## AgAuZn2 (Fm-3m, no. 225)
PBEsol results
a-axis lattice constant: 6.2413 Å
observed: a = 6.296 Å (diffraction)

## interstitial O at an asymmetric Σ75 (3 -4 0)/(2 -11 10) GB in fcc Cu, 52.2°, site no. 31 of 96 in order of increasing energy from a machine-learning potential, 1.04 solutes per nm²
r2SCAN + Landauer transport results
remark: this method missed its lab check on pure metals' clean boundaries
solute-induced increase in specific grain boundary resistance: 0.105 fΩ m²
specific resistance: 0.301 fΩ m²
electron reflection coefficient R (mean): 26.0 %
G/A (Landauer): 0.8642 ×10¹⁵ S/m²

## CH3OH* → CH3* + OH* on Ir(111) precovered with 13.6 F atoms/nm², A = 1.03 nm²
harmonic transition-state theory on r2SCAN+rVV10//rev-vdW-DF2 results
remark: the same calculation in rev-vdW-DF2 missed its lab check on clean surfaces' barriers; any barrier to entering the layer is left out; only an estimate, as no saddle converged
base-10 logarithm of the reaction probability per incident gas molecule at 300 °C, if not blocked by the layer: 0.0

## the gas-phase dissociative ionization e⁻ + WO2H(OiPr) → WO2H⁺ + OiPr + 2 e⁻
PBE0-D3(BJ)//ωB97X-D3(BJ) results
remark: not checked against measurements
minimum energy thermochemically required for the reaction at 0 K: 14.04 eV

## amorphous indium gallium zinc oxide with an atomic ratio of In:Ga:Zn = 1:1:2, Ga atom (neighbours O at 1.83, 1.84 and 1.87 Å; nearest metal Zn at 2.95 Å; 1.78 Å from the defect) with the most spin in its sphere at an O vacancy (charge +1; the missing O was bonded to 1 Ga and 2 Zn; nearest metals Ga at 1.8 Å, Zn at 2.0 Å, Zn at 2.4 Å, Zn at 3.5 Å and Zn at 3.7 Å)
HSE06 on r2SCAN geometries results
remark: not checked against measurements; a learned potential made the glass; this method's Ga and In couplings were 30 to 70% too small in two measured radicals; the isotropic part lacks core polarization; this form is never the stable one in HSE06
⁶⁹Ga isotropic hyperfine coupling constant: 1477 MHz
principal value of A(⁶⁹Ga) with the smallest magnitude: 1414 MHz
⁶⁹Ga hyperfine principal value (intermediate in magnitude): 1418 MHz
largest-magnitude principal value of the ⁶⁹Ga hyperfine tensor: 1599 MHz

## bare Si(100), with buckled dimers (p(2×2)), surface Si atom (bonded to 3 Si, and to Cl of the adsorbate; 0.3 Å below the adsorbate-free surface's top heavy atom; one of 2 alike) beside reacted MoOCl4 (split into Cl2MoO (on Si) and 2 × Cl (on Si)), coverage 0.85 per nm²
r2SCAN on r2SCAN+rVV10 geometries results
remark: other products may be lower
net Bader charge of the silicon atom in the ground state: 0.71 e
Bader charge on Si in the core-hole state, including the charge of the hole: -0.51 e
full span of initial-state Si 2p3/2 XPS shifts within the set of like atoms (highest − lowest): 0.21 eV

## freestanding (110)-oriented rutile SnO2 (P42/mnm) film 5 cation layers thick, nothing adsorbed on either face
r2SCAN+rVV10 results
remark: this method missed its lab check
cation layer 1–2 spacing change vs. bulk (layer 1 at surface, avg. of both sides): 1.3 %
cation layer 2–3 spacing change vs. bulk (layer 1 at surface, avg. of both sides): 0.0 %

## alpha-quartz silicon(IV) oxide (P3221, no. 154), copper-for-silicon substitution, charge -2, spin 1/2, about C2 symmetry, nucleus: Si with 4 O at 1.55 to 1.65 Å, 3.12 Å from the atom with the most spin, mean of 2 alike
DD-PBE0 on HSE06 geometries results
remark: the isotropic part lacks core polarization
²⁹Si isotropic hf coupling (A_xx + A_yy + A_zz)/3: 1.83 MHz
anisotropic ²⁹Si hyperfine constant b (A∥ = a + 2b): 0.48 MHz

## CH2CHCH(ads) → CH2CCH(ads) + H(ads) on RhAl(110) with mixed Al/Rh termination
harmonic transition-state theory on optB88-vdW//rev-vdW-DF2 results
remark: the same calculation in rev-vdW-DF2 missed its lab check on barriers
log10 of the forward rate constant in s⁻¹ at 200 °C: 4.9
log10 of the forward rate constant in s⁻¹ at 300 °C: 6.3
log10 of the forward rate constant in s⁻¹ at 400 °C: 7.3
lg(k_rev/s⁻¹) at 300 °C, site-normalised, unit coverages: 2.3

## Chevrel-phase YMo6S8, r2SCAN lattice parameters and atomic positions
LAK results
mean Fermi velocity v_F: 1.94 ×10⁵ m/s

## fragmentation of gaseous IrH(PF3) into IrH and PF3⁻ upon electron capture
ωB97M-V//ωB97X-D3(BJ) results
remark: not checked against measurements; unsure, as CCSD(T) disagrees; includes a large, rough spin-orbit shift
minimum energy thermochemically required for the reaction at 0 K: 2.39 eV

## a-Si3N4 slab terminated by NH2 (4.3 nm⁻²) and NH (4.3 nm⁻²), HfCl4 adsorbed on a full inhibitor layer of dichlorodimethylsilane (bound by SiMe2Cl2 + H* → SiC2H6Cl* + HCl; 2.6 per nm²), supercell area of 1.16 nm²
r2SCAN+rVV10 results
remark: not checked against measurements; one patch of a glass that a learned potential made; the slab has a lower form
ΔE_ads for the molecularly adsorbed state (negative = stable): -0.69 eV

## SiBCN glass (H atomic fraction 8%, model stoichiometry Si28B24N54C8H10), reaction B-N + HF → B-F + H-N of one molecule with one B-N bond, local environment of one typical 1.46 Å bond: 3 N around the attacked B, 1 B and 2 Si around the leaving N, whose remaining bonds make 81° and 83° with that bond
r2SCAN on r2SCAN+rVV10 geometries results
remark: barely checked against measurements; the glass is a bond-switching model; this glass's gap and easiest reactions may be those of defects; probably about 0.2 eV too low, to judge by coupled cluster on molecules; the highest of 2 saddles; a higher saddle may lie on the way
reaction barrier measured from the free molecule and the empty glass: 0.97 eV

## the gas-phase ligand exchange MoH2Cp2 + BCl3 → MoHCp2Cl + BHCl2
transition-state theory with Eckart tunneling on r2SCAN-D4//ωB97X-D3(BJ) results
remark: not checked against measurements
log10(k_∞/cm³ molecule⁻¹ s⁻¹) at 100 °C: -20.8
log10(k_∞/cm³ molecule⁻¹ s⁻¹) at 200 °C: -19.7
log10(k_∞/cm³ molecule⁻¹ s⁻¹) at 300 °C: -18.9
log10(k_∞/cm³ molecule⁻¹ s⁻¹) at 400 °C: -18.3

## the gas-phase ion-pair formation e⁻ + CF3CF2CH3 → CH3CF2CF2⁺ + F⁻ + e⁻, parent molecule: 1,1,1,2,2-pentafluoropropane
B2GP-PLYP-D3(BJ)//ωB97X-D3(BJ) results
remark: not checked against measurements
minimum energy thermochemically required for the reaction at 0 K: 10.50 eV

## interstitial H near the interface of amorphous HfO2 on amorphous InGa3Zn2O8, 4.9 Å into the amorphous InGa3Zn2O8 from interface 1, bonded to 1 O at charge +1, bonded to 1 Ga + 1 Zn at charge -1, Fermi level at the VBM of amorphous InGa3Zn2O8, against H2 molecules
HSE06 results
remark: one site in one model; a charge may be bound only by the small cell; not checked against measurements
defect formation energy in charge state 0: 2.51 eV

## bare RuAl(110), Sn atom (bonded to 3 Cl, and to Ru of the surface) of intact adsorbed SnCl4, coverage 1.00 per nm²
r2SCAN ΔSCF on r2SCAN+rVV10 geometries results
remark: its lab check passed, but had no case like this; partly dissociated, with a bond stretched by over 18%; its calibration, in a metal, may not carry over; at best metastable, as a reacted form is lower
Sn 3d5/2 binding energy (referenced to the Fermi level, calibrated to one measured line): 485.88 eV

## amorphous indium gallium zinc oxide with an atomic ratio of In:Ga:Zn = 2:1:1, O atom (bonded to 3 In and 1 Ga; 3.40 Å from the defect) at an O vacancy holding one H (charge +1; as H on metal; the missing O was bonded to 3 In and 1 Zn; nearest metals In at 1.9 Å, In at 2.2 Å, In at 2.3 Å, Ga at 3.5 Å and Zn at 3.5 Å)
r2SCAN results
remark: not checked against measurements; a learned potential made the glass; includes a lasting rearrangement of the glass; without the cell's charged background, about 0.2 eV higher per unit of positive charge; with the core hole its sign may differ
O 1s binding energy shift in the initial-state approximation, relative to the O mean in the pristine film: 0.32 eV
O 1s binding energy shift in the initial-state approximation, relative to the same atom without the defect: 0.11 eV

## amorphous In-Ga oxide (In:Ga = 3:1), O atom (bonded to 1 In and 2 Ga; 2.49 Å from the defect) at interstitial H (charge +1; as a hydroxyl; nearest metals In at 2.6 Å, In at 2.6 Å, Ga at 2.8 Å, In at 2.8 Å and In at 3.2 Å)
r2SCAN results
remark: not checked against measurements; a learned potential made the glass; includes a lasting rearrangement of the glass; without the cell's charged background, about 0.2 eV higher per unit of positive charge; with the core hole its sign may differ
O 1s binding energy shift in the initial-state approximation, relative to the O mean in the pristine film: -0.15 eV
O 1s binding energy shift in the initial-state approximation, relative to the same atom without the defect: 0.31 eV

## rutile TiO2/ZrO2 (110) superlattice, 1 and 1 cation planes in turn, stress-free, space group Pc, the ideal rutile cell's axes a ≤ b
PBEsol results
remark: not checked against measurements; the cell is polar, so this may be a frozen ferroelectric's response; undoped rutile TiO2 comes out much too soft
polarization P from ionic displacements and formal charges: 19.1 μC cm⁻²

## monoanion [RuOF4(OH)]⁻ in water solution, octahedral structure, 2S + 1 = 1
ωB97M-V/SMD//B3LYP-D4 with no outer waters results
smallest Ru–F Wiberg bond index (WBI): 0.39
largest Ru–F Wiberg bond order: 0.49
Wiberg bond order between Ru and the oxo ligand: 1.90
Ru-OH bond order (Wiberg): 0.79

## monoclinic (P21/c) ZrO2 with La on 6.25% and Ce on 3.12% of cation sites and compensating vacancies on 1.56% of O sites, cell and ions relaxed to zero stress, single Zr29La2CeO63 SQS cell
HSE06 on r2SCAN+rVV10 geometries results
remark: not checked against measurements
calculated bandgap energy (counting any defect levels): 3.6 eV

## Ga2O3 (amorphous), O atom (neighbours Ga at 1.87 Å (which has 4 O), Ga at 1.89 Å (4 O), Ga at 2.14 Å (5 O); 2.82 Å from the defect) at an O vacancy (charge +1; the missing O was bonded to 3 Ga; nearest metals Ga at 1.7 Å, Ga at 2.0 Å, Ga at 2.3 Å, Ga at 3.1 Å and Ga at 3.6 Å)
HSE06 on r2SCAN geometries results
remark: not checked against measurements; a learned potential made the glass; this form is never the stable one in HSE06
¹⁷O isotropic hyperfine coupling constant: -69.4 MHz
smallest-magnitude principal component of the oxygen-17 hyperfine interaction: -58.3 MHz
principal ¹⁷O HFCC (middle in magnitude): -58.9 MHz
largest-magnitude principal value of the ¹⁷O hyperfine tensor: -91.0 MHz

## 4-layer stack of InSe in AbbA CaaC AbbA BccB stacking, stacking sequence read from the bottom up, capital letters denote anions
LDA results
remark: not checked against measurements
absolute VBM position (referenced to the vacuum above): -5.550 eV
CB edge position vs. top vacuum level: -4.873 eV